Computed values

According to PBE, GeMg2Se3 (P-3m1, trigonal) has a volume of 21.7 Å³/atom.
In experiments on SrZrO3 (Pnma), the volume is 13.79 Å³/atom (diffraction). According to PET-OMat-S+D3(BJ) (machine-learned potential), SrZrO3 (Imma, orthorhombic) has a volume of 13.9 Å³/atom.
According to PET-OMat-S (machine-learned potential), W6AlSiC4 (P-6m2, hexagonal) has a formation energy of 0.10 eV/atom.
According to LDA, Rb2NiTe2 (Immm, orthorhombic) (+1.5% [100]/[010] shear strain) has a calculated smallest direct gap of 0.615 eV.
At the r2SCAN level, Mn2SeTe (P2/m, monoclinic) ([001] axis strained by +3%, remaining dimensions unchanged) shows a mean distance to the nearest neighbour of 2.824 Å, a shortest distance from Se to its first shell of neighbours of 2.824 Å and a longest distance from Se to its first shell of neighbours of 2.902 Å.
At the r2SCAN level, Hg2SeTe (P3m1, trigonal) shows a formation energy of -0.20 eV/atom.
At the PBEsol level, MgCdZn2O4 (Pm, monoclinic) shows a volume of 13.5 Å³/atom.
At the PET-OMAD-S (machine-learned potential) level, Al5NP4 (Imm2) shows a shear modulus (Hill average) of 49.41 GPa and a Young's modulus (Hill average) of 126.0 GPa.
According to PBEsol+U, MgHgZnTe3 (Imm2) (+2% uniaxial strain along [010], other dimensions held) has a hole mass (harmonic mean over directions) of 0.162 m_e.
At the PET-OMat-S (machine-learned potential) level, Ga3AlO6 (R3, rhombohedral) shows a volume of 9.7 Å³/atom.
Experiment gives Ag2O (Pn-3m) a volume of 17.98 Å³/atom (diffraction). According to PET-MAD-S 1.6 (machine-learned potential), hexagonal Ag2O (P-3m1, trigonal) has a volume of 14.1 Å³/atom.
According to MACE-MPA-0+D3(BJ) (machine-learned potential), 1T-SnSe2 (P-3m1, trigonal) (uniaxial strain ∥ [11-20]: +1%) has a lowest optical phonon at the zone centre (negative if imaginary) of 116.1 cm⁻¹.